First-principles data

## RbAuI3 (C2/m)
r²SCAN results
average volume per atom: 42.1 Å^3/atom
lab value: volume 40.85 Å³/atom (295 K, diffraction)

## Cr2VO5 (Cc)
r²SCAN+U results
maximum local moment m_max: 2.44 μB
energy advantage of parallel spin alignment over the best alternative arrangement: 2 meV per magnetic atom

## As3PO2S4 (P-1)
r²SCAN+D4 results
calculated density: 2.98 g/cm³
formation energy ΔEcp relative to the most competing phases: 84 meV atom⁻¹

## ordered FeSe0.5S1.5 (Pc)
r²SCAN+rVV10 results
calculated density: 5.63 g/cm³
formation energy ΔEcp relative to the most competing phases: 25 meV atom⁻¹
cohesive energy per atom: 4.12 eV/atom

## K2AuBi (Cmcm)
r²SCAN results
formation energy from the elements: -0.53 eV/atom

## LiBO2 (C2)
r²SCANh results
computed direct band gap: 7.08 eV
calculated density: 2.24 g/cm³
formation energy ΔEcp relative to the most competing phases: 65 meV atom⁻¹
lab value: LiBO2 (P21/c): optical gap 7.56 eV (vacuum-UV transmission cutoff), density 2.18 g/cm³

## Li2CoBe2 (I4/mmm)
r²SCAN results
average volume per atom: 11.4 Å^3/atom

## Rb2OsTaO6 (Imma)
r²SCAN results
average volume per atom: 14.9 Å^3/atom

## Cs2NiO2(O2) (C2/c)
r²SCAN+U results
maximum local moment m_max: 0.78 μB
saturation magnetic polarisation Js: 0.07 T
energy advantage of parallel spin alignment over the best alternative arrangement: -6 meV per magnetic atom

## RhO(OH) (R3m)
r²SCAN+D4 results
formation energy from the elements: -0.99 eV/atom

## MnOs2O6 (P321)
r²SCAN results
calculated density: 9.07 g/cm³
cohesive energy per atom: 5.40 eV/atom
DOS(EF): 0.02 per eV per atom

## LiMn2AsO6 (R3)
r²SCAN+U results
computed direct band gap: 1.62 eV

## Ti2TaO6Br (Cmcm)
r²SCAN+rVV10, averaged at 300 K results
average hole effective mass: 2.70 mₑ

## Mn(NH3)S (P-1), transition: Néel
r²SCAN linear response results
Curie-Weiss temperature from linear response: -1289 K

## Rb4Sr(O2)3 (P3)
r²SCAN results
average volume per atom: 18.9 Å^3/atom

## Y3Rh2 (R-3)
r²SCAN results
magnetic moment: 0.00 μB/atom

## LiGdW2O8 (P2/c)
HSE06 results
computed direct band gap: 5.31 eV
calculated density: 7.30 g/cm³

## Cs2NaP7 (Cm)
r²SCAN results
computed direct band gap: 2.36 eV

## Na2PdBr6 (I4/m)
r²SCAN+rVV10 results
average volume per atom: 28.1 Å^3/atom

## SmPb2Sn (P4/mmm)
LDA results
remark: 4f moments left out
magnetic moment: 0.00 μB/atom

## (SF3)(BF4) (R3m)
PBE+D3 results
magnetic moment: 0.00 μB/atom

## TbCo12B6 (R-3m)
r²SCAN results
average volume per atom: 9.8 Å^3/atom

## Eu2Nb5O9 (P4/mmm)
PBE results
formation energy from the elements: -2.51 eV/atom

## SrMg2Bi2 (P-3m1)
HSE06 with spin-orbit coupling results
offset of the lowest direct bandgap above the fundamental bandgap (HSE06 hybrid functional with spin–orbit interaction): 0.00 eV
HSE06 energy gap without minus with spin-orbit interaction: 0.65 eV